Compound; Symmetry; System; lab value; Method; Result
LiTi2O4 (lithium titanium oxide); R-3m; -; LiTi2O4 (Fd-3m): volume 10.55 Å³/atom (diffraction); r2SCAN+U; atomic volume 10.7 Å³ per atom
ZrCuSn intermetallic; F-43m; -; -; DFT-PBE; computed band gap Eg 0.00 eV
VOClF; Ima2; -; -; r2SCAN+U; "maximum local magnetic moment 0.75 μB; magnetization 0.17 T; energy by which FM order is favored over the best competing order 2.8 meV per magnetic atom"
ScSr2SbO6; C2/m; -; -; hybrid DFT (HSE06); atomic volume 13.0 Å³ per atom
SrBeSi2N4; P-62c; -; -; evGW0 from r2SCAN; evGW0 direct band gap 4.91 eV
YZrSb (yttrium zirconium antimonide); I4/mmm; -; -; DFT-PBEsol; atomic volume 24.4 Å³ per atom
Sr4HfRu3O12 (strontium hafnium ruthenium oxide); P21/c; -; -; DFT (r2SCAN); atomic volume 12.5 Å³ per atom
TlVMo3S8 (thallium vanadium molybdenum sulfide); P63/mmc; -; -; hybrid DFT (HSE06); computed band gap Eg 1.51 eV
CrAs2O7; P21; -; -; DFT (r2SCAN); formation energy from the elements -1.48 eV/atom
ScTcSi (scandium technetium silicide); Pnma; -; -; the RPA on formation and cohesion (on PBEsol's orbitals); "compound formation energy from RPA total energies -0.73 eV/atom; cohesive energy E_coh from ACFDT-RPA 5.67 eV/atom"
BeSiO3; Aem2; -; -; hybrid DFT (HSE06); computed band gap Eg 7.54 eV
Sr2BN2Br; R-3m; -; Sr2BN2Br (trigonal): density 3.77 g/cm³ (X-ray density); DFT (r2SCAN); "D_calc 3.74 g/cm3; energy above the lowest-energy combination of other phases -49 meV per atom; cohesive energy 5.06 eV/atom"
tetragonal LaOCl; P4/nmm; -; -; hybrid DFT (HSE06); computed band gap Eg 5.61 eV
CrH5N2; C2/c; transition: Néel; -; r2SCAN+rVV10 fit to orders, mean field; mean-field T_N from exchange constants fitted to magnetic orderings 655 K
Y3Mn2Co13; Cmmm; -; -; DFT (r2SCAN); formation energy from the elements -0.10 eV/atom
Cs5Lu3Cr2S10 (cesium lutetium chromium sulfide); R-3m; -; -; r2SCAN+rVV10; formation energy from the elements -1.74 eV/atom